First-principles data

Re₂Mo₃W₃Zr₄ (P6̄m2)
functional: r²SCAN
shear modulus: 69 GPa
Young's modulus: 189 GPa

Ni₂₀Ti₃B₆ (Fm3̄m), C at an interstitial site (Cᵢ)
functional: r²SCAN
change of the cell's net moment with one C atom added: 0.00 μB

Ag2MoO4 (Fd-3m)
functional: r2SCAN+rVV10
calculated band gap: 2.4 eV
measured: optical gap 3.38 eV (the highest of five samples, the lowest being 3.30 eV, at an unstated temperature, by diffuse reflectance, on a powder)

KGd(CO3)2 (C2/c)
functional: r²SCAN
volume: 13 Å³/atom

SnAlLaBaO₆ (F4̄3m), (110) slab
functional: r²SCAN
surface energy: 1.4 J/m2

molybdenum trisulphide (MoS₃) (P2₁/m)
functional: rev-vdW-DF2
magnetic moment: 0.0 μB/atom

RuMgSb (F4̄3m), (210) slab
functional: r²SCAN
surface energy: 0.8 J/m2

Ga₄Rh₃ (P4/mmm)
functional: BEEF-vdW
formation energy: -0.6 eV/atom

half-Heusler BiPdZr
functional: r²SCAN
formation energy: -0.5 eV/atom

Sr₃B₂N₄ (Cmmm)
functional: r²SCAN
magnetic moment: 0.0 μB/atom

Cd₂MgTe₃ (Cc)
functional: r2SCAN+rVV10
density: 5.12 g/cm³
energy above competing phases: 2 meV/atom
cohesive energy: 2.68 eV/atom

boron nitride (BN) (P6₃/mmc)
functional: r²SCAN
density: 2.19 g/cm³
energy above competing phases: -1219 meV/atom
cohesive energy: 6.87 eV/atom
measured: density 2.3 g/cm³ (hexagonal, theoretical full density), cohesive energy 6.6 eV per atom (hexagonal)

Cu₃YSe₃ (Pnma)
functional: HSE06+D3
calculated band gap: 2.0 eV
measured: Cu3YSe3 (trigonal, P-3): band gap 0.88 eV (thermal gap from conductivity)

C₆H₅O₃N (P2₁)
functional: r2SCAN+rVV10
bulk modulus: 17 GPa

AlOsRu₆Ti₆ (R3̄)
functional: r²SCAN
volume: 14 Å³/atom

Ta₃O₆N (Cc), (010) slab
functional: r2SCAN+rVV10
ionization potential: 6.2 eV